Computed values

r2SCAN gives Pd₂Si (palladium silicide) in #225 (remark: without LO-TO splitting) a highest optical phonon frequency at Γ of 317 cm^-1.
LDA gives cubic BaZrO3 in Pm-3m an enthalpy of formation of -3.82 eV/atom. As measured, it has a formation enthalpy of -1779.5 kJ/mol (298 K).
LDA predicts that TiSnNbS₆ in #156 (+1% uniaxial strain along [11-20]) has an electronic DOS in a window of about ±0.2 eV centered on the Fermi energy of 0.310 states/eV per atom.
PBEsol predicts that Cd₃Se₃O₁₀ in #4 has a shortest O–neighbor distance in the first coordination shell of 1.655 angstrom and a distance from oxygen to the furthest atom in its first coordination sphere of 1.760 angstrom.
PET-OMAD-S (machine-learned potential) gives TiMoN₂ in #164 an enthalpy of formation of -1.16 eV/atom.
HSE06@PBE gives ordered W₀.₅Mo₀.₅Te₂ in #187 (at 1.5 GPa) a calculated electronic band gap of 0.99 eV.
optB86b-vdW gives a sheet of HfZrS4 (on the lattice of HfTiS4) a hole eff. mass (directional harmonic avg.) of 0.242 m₀.
LDA gives Ag2PdP2O7 in C2/c (+1% biaxial strain in the (010) plane) an atomic volume of 13.0 A^3/atom. As measured, unstrained Ag2PdP2O7 (C2/c) has a volume of 13.71 Å³/atom (293 K, diffraction).
PBE+D3(BJ) gives ordered WS₁.₇₅Se₀.₂₅ in #156 (+1% biaxial strain in the (0001) plane) a hole eff. mass (directional harmonic avg.) of 0.762 m₀, a ΔE vs. the undeformed cell of 3.079 meV/atom and an average in-plane stress (tensile positive) of 2.851 GPa.
PET-OMat-S (machine-learned potential) predicts that cubic strontium titanate in #221 (at 4.5 GPa) has an atomic volume of 12.0 A^3/atom. As measured, SrTiO3 (Pm-3m) at ambient pressure has a volume of 11.91 Å³/atom (diffraction).
PBE gives WSnS₄ in #65 an electronic DOS in a window of about ±0.2 eV centered on the Fermi energy of 0.451 states/eV per atom.
PBE+D3(BJ) predicts that ordered In₀.₂₅Ga₀.₇₅Te in #156 (-1.6% biaxial strain in the (0001) plane) has an atomic volume of 30.4 A^3/atom.
SevenNet-0 (machine-learned potential) gives Mg2Cd2Se3Te in P3m1 (remark: without LO-TO splitting) a highest optical phonon frequency at Γ of 283 cm^-1.
LDA predicts that rock-salt europium monoxide has a mean Fermi speed of 1.388 10⁵ m/s and a maximum local spin moment of 6.666 μB. Experiment gives it an ordered moment of 6.9 μB (rock salt, for Eu).
GFN1-xTB (tight binding) predicts that hcp Ru in P63/mmc (at 4 GPa) has an atomic volume of 13.8 A^3/atom. Experimentally, Ru (P63/mmc) at ambient pressure has a volume of 13.57 Å³/atom (diffraction).
PBEsol predicts that cubic perovskite cesium calcium bromide has an average electron effective mass of 0.32 m₀.
PBE gives ordered Na₃OBr₀.₅I₀.₅ in #123 (+1% biaxial strain in the (100) plane) a hole eff. mass (directional harmonic avg.) of 1.396 m₀, a ΔE vs. the undeformed cell of 0.747 meV/atom and an average in-plane stress (tensile positive) of 0.614 GPa.
PBE gives Rb2K4MnBi5 in Pmmn a magnetic moment of 0.37 Bohr magnetons per atom.
MACE-MPA-0 (machine-learned potential) gives ordered Sc₀.₅In₀.₅N in #166 (+1% biaxial strain in the (0001) plane) a ΔE vs. the undeformed cell of 2.996 meV/atom and an average in-plane stress (tensile positive) of 3.853 GPa.
HSE06 gives Mg5S4Se in I4/mmm a calculated direct band gap of 3.743 eV.
LDA predicts that NaNbO₃ (sodium niobate) in #33 (-1.5% biaxial strain in the (001) plane) (remark: doubtful) has a unit-cell edge length c of 7.862 angstrom, a mean distance to the closest neighbouring atom of 1.947 angstrom, a shortest Nb–neighbor distance in the first coordination shell of 1.827 angstrom, a distance from niobium to the furthest atom in its first coordination sphere of 2.177 angstrom and an out-of-plane strain ε_⊥ for the (001) orientation of 1.256 %.
PBEsol gives ordered In₀.₇₅Ga₀.₂₅As₀.₂₅Sb₀.₇₅ in #25 (+0.8% uniaxial strain along [010]) a lattice constant a of 4.454 angstrom, a b of 4.503 angstrom, a unit-cell edge length c of 12.59 angstrom, a ρ_calc of 5.620 g cm⁻³, a mean distance to the closest neighbouring atom of 2.709 angstrom and a shortest Sb–neighbor distance in the first coordination shell of 2.677 angstrom.
PBEsol predicts that ordered AlAs₀.₅Sb₀.₅ in #156 (-1% biaxial strain in the (0001) plane) has a ΔE vs. the undeformed cell of 2.200 meV/atom and an average in-plane stress (tensile positive) of -1.380 GPa.
PW91 predicts that a sheet of CaMg2Br6 has a conduction band minimum below the vacuum level of 2.75 eV.
PBEsol predicts that Sn3Si in P3m1 has an enthalpy of formation of 0.12 eV/atom.
PBE+D3 predicts that ordered ZnSe₀.₅Te₀.₅ in #156 (-0.5% biaxial strain in the (11-20) plane) (remark: without LO-TO splitting) has a highest optical phonon frequency at Γ of 215 cm^-1.
MACE-MPA-0 (machine-learned potential) predicts that BaCaHg2O4 in P4/mmm has a lowest q = 0 optical phonon frequency ν_opt (minus sign if imaginary) of -102.4 cm^-1.
HSE06@PBE gives NaPSSe in #160 a calculated direct band gap of 1.758 eV.
PBEsol predicts that InBAsSb in #6 has an enthalpy of formation of 0.33 eV/atom.
PBEsol predicts that ordered Cd₀.₅Zn₀.₅Se₀.₅Te₀.₅ in #156 (+2.4% uniaxial strain along [11-20]) (remark: without LO-TO splitting) has a highest optical phonon frequency at Γ of 184 cm^-1.
PW91 predicts that SiO₂ (silica) in #33 (+3% uniaxial strain along [001], other dimensions held) has a hole eff. mass (directional harmonic avg.) of 2.323 m₀.
PBEsol predicts that ZrSnO4 in Pmn21 has an atomic volume of 12.5 A^3/atom.